Simulation summary

hexagonal indium nitride
functional: r2SCAN
average volume per atom: 16 Å^3/atom
experiment: volume 15.39 Å³/atom (diffraction)

BaScAlB<sub>2</sub>O<sub>7</sub> in R3
functional: PBE
average volume per atom: 16 Å^3/atom

Mn<sub>2</sub>FeGe (manganese iron germanide) in Ama2
functional: PET-OMat-S (machine-learned potential)
average volume per atom: 12 Å^3/atom

WCrN<sub>2</sub> (tungsten chromium nitride) in R3
functional: PET-OMat-S (machine-learned potential)
average volume per atom: 9 Å^3/atom

SnSi<sub>2</sub>Ge<sub>3</sub> in P1
functional: PBEsol
average volume per atom: 24 Å^3/atom

Sc<sub>3</sub>InN<sub>4</sub> (scandium indium nitride) in Pm-3m
functional: MS2
average volume per atom: 12 Å^3/atom

Co<sub>4</sub>CuSi<sub>7</sub> (cobalt copper silicide) in P-43m
functional: PBE
average volume per atom: 13 Å^3/atom

LaY<sub>2</sub>TaO<sub>7</sub> (lanthanum yttrium tantalum oxide) in Cmcm
functional: MACE-MPA-0 (machine-learned potential)
average volume per atom: 14 Å^3/atom

K8Se3S in Pm-3m
functional: r2SCAN
average volume per atom: 37 Å^3/atom

RbO3Cl in R3m
functional: PBE
average volume per atom: 20 Å^3/atom
experiment: volume 17.51 Å³/atom (diffraction)

tungsten sulfoselenide (WSeS) in C2/m
functional: rev-vdW-DF2
average volume per atom: 20 Å^3/atom

WMoS4 in Pmmn
functional: PET-OMat-S+D3(BJ) (machine-learned potential)
average volume per atom: 18 Å^3/atom